DFT results

Task: estimate the BLYP result for α-Dy.
Answer: bulk modulus B 39 GPa
Experimentally, it has a bulk modulus of 40.327 GPa (298 K, isothermal).

Q: What does HSE06 give for rock-salt RbF (#225)?
A: The theoretical lowest direct bandgap is 7.61 eV.
Experimentally, it has a band gap of 10.4 eV.

Q: What does LDA give for CrB-type YSi (Cmcm)?
A: The V/N is 21 Å³ per atom.

Q: What does HSE06 give for B2 IrAl (Pm-3m)?
A: The formation energy from the elements is -1.2 eV/atom.
In the lab, it shows a formation enthalpy of -185.5 kJ/mol (powder, direct synthesis calorimetry).

Task: estimate the rVV10 result for olivine-type Mg2GeSe4.
Answer: unit-cell parameter a 13.633 angstrom, unit-cell edge length b 7.929 angstrom and unit-cell edge length c 6.428 angstrom

Task: estimate the HISS result for CsYTe3O8 (R-3) (on the r2SCAN structure).
Answer: theoretical lowest direct bandgap 5.29 eV

Q: What does rVV10 give for Ni3Si (Pm-3m)?
A: The bulk modulus B is 211 GPa.

Q: What does r2SCAN give for gamma TiAl?
A: The isotropic shear modulus is 76.3 GPa, the isotropic Young's modulus is 187 GPa, the orientation-averaged Poisson's ratio is 0.228, the elastic stiffness coefficient c11 is 207 GPa, the elastic stiffness coefficient c12 is 62.7 GPa and the elastic stiffness coefficient c13 is 81.4 GPa.
In the lab, TiAl (L1_0, P4/mmm) shows a Young's modulus of 173 GPa (298 K). In the lab, TiAl (γ, P4/mmm) shows a shear modulus of 70.1 GPa and a Poisson's ratio of 0.238.

Q: What does optB86b-vdW give for ceria (CeO2)?
A: The unit-cell parameter a is 5.439 angstrom.
In the lab, it shows a = 5.407 Å (298 K, diffraction).

Task: estimate the TASK result for CoGa2O4 (#74) (r2SCAN+U relaxed structure).
Answer: theoretical bandgap 1.1 eV
In the lab, CoGa2O4 (spinel, Fd-3m) shows a band gap of 3.55 eV.

Task: estimate the r2SCANh result for magnesite (MgCO3) (#167).
Answer: isotropic shear modulus 73.3 GPa, isotropic Young's modulus 182 GPa, orientation-averaged Poisson's ratio 0.245, elastic stiffness coefficient c11 274 GPa, elastic stiffness coefficient c12 77.6 GPa and elastic stiffness coefficient c13 61.6 GPa
As measured, it has a shear modulus of 69.9 GPa (Brillouin scattering), a Young's modulus of 169.7 GPa (magnesite), a Poisson's ratio of 0.25, a C11 of 260.3 GPa (Brillouin spectroscopy), a C12 of 82.9 GPa (Brillouin spectroscopy) and a C13 of 58.8 GPa (ultrasonic).

Task: estimate the LC-ωPBE result for SrMg3SiN4 (#88) (single point on the r2SCAN geometry).
Answer: theoretical bandgap 9.1 eV
In experiments on SrMg3SiN4 (I41/a), the band gap is 3.9 eV (approximate).

Q: What does HSE06 give for Cu3N (#221)?
A: The top Γ-point phonon frequency ν_max with the long-range dipole-dipole (LO-TO) correction is 674 1/cm and the wavenumber of the LO mode at the zone centre is 674 1/cm.

Task: estimate the B3LYP result for HfRh (Pm-3m).
Answer: V/N 18 Å³ per atom
In experiments on it, the volume is 16.80 Å³/atom (diffraction).

Task: estimate the r2SCAN+rVV10 result for AsI3 (#148).
Answer: formation energy from the elements -0.2 eV/atom
As measured, AsI3 (R-3) has a formation enthalpy of -13.7 kcal/mol (298 K).

Q: What does OFR2 give for chalcopyrite AgAlSe2 (#122)?
A: The formation energy from the elements is -0.6 eV/atom.